Calculated properties

formula & symmetry & case & functional & remark & result & experimental value \\
\hline
AgMo3 & Pm-3m & - & DFT-PBEsol & - & E_form 0.38 eV per atom & - \\
CdMgSe2 & P3m1 & - & PET-OMAD-S (machine-learned potential) & - & GH 12.69 GPa; VRH Young's modulus 34.94 GPa; single-crystal elastic constant C11 65.42 GPa; single-crystal elastic constant C12 42.05 GPa; single-crystal elastic constant C13 34.54 GPa; single-crystal elastic constant C33 73.29 GPa & - \\
GaInScN3 & P3m1 & - & DFT-PBEsol & - & lowest zone-centre optic mode frequency (negative when imaginary) 110.9 cm-1; mean electronic dielectric constant ε∞ 9.397; n∞ (orientational average) 3.066 & - \\
PtAg2 & P-3m1 & - & PW91+SOC & - & average DOS within approximately ±0.2 eV of the Fermi level 0.370 states/eV per atom; Fermi velocity averaged over the Fermi surface 8.070 10⁵ m/s & - \\
rutile-type iridium oxide & - & 4.5 GPa & PBEsol+SOC & - & average DOS within approximately ±0.2 eV of the Fermi level 0.443 states/eV per atom & - \\
B2 RuZr & Pm-3m & biaxially strained by +1.5% in the (001) plane & PET-MAD-S 1.6 (machine-learned potential) & - & cell volume per atom 17.9 Å³ per atom & unstrained RuZr (Pm-3m): volume 17.16 Å³/atom (diffraction) \\
AgAl & P4/mmm & - & PET-OMAD-S (machine-learned potential) & - & cell volume per atom 16.1 Å³ per atom & AgAl (R-3m): volume 17.18 Å³/atom (diffraction) \\
Al3Ag & R-3m & - & PET-OMAD-S (machine-learned potential) & without LO-TO splitting & highest optical phonon frequency at Γ 326 cm-1 & - \\
zinc-blende ZnS & - & - & DFT-PBE & - & bulk modulus K 71 GPa & bulk modulus 76.37 GPa (zincblende) \\
Zr2Ni & I4/mcm & - & DFT-PBEsol & - & average DOS within approximately ±0.2 eV of the Fermi level 1.027 states/eV per atom; isotropically averaged Drude plasma energy 3.448 eV; intraband plasma energy for polarisation parallel to the basal plane 3.569 eV; intraband plasma energy for polarisation parallel to the c axis 3.191 eV; direction-averaged ρλ 11.69 10⁻¹⁶ Ω m²; in-plane ρλ product 11.18 10⁻¹⁶ Ω m² & - \\
Ni3Mg2P & R-3m & - & DFT-PBEsol & - & E_form -0.52 eV per atom & - \\
potassium telluride & Fm-3m & biaxially strained by -2% in the (001) plane & DFT-PBEsol & - & conduction-band effective mass 0.29 m0 & - \\